Computed values

Crystal	Space group	Case	Functional	Calculated band gap [eV]	measured
Cu₄Zn₃	Immm, #71	pressure: 2.5 GPa	DFT (r2SCAN)	0.00	-
CoIn₆	P4/mmm, #123	uniaxially strained by -2% along [100]	hybrid DFT (HSE06)	0.00	-
I-Cu2WS4	I-42m	-	r²SCAN+rVV10	1.61	band gap 2.1 eV (powder, diffuse reflectance)
Fe₃Ni₂	P-3m1, #164	constrained to the Al₃Ni₂ lattice	optB88-vdW+SOC	0.00	-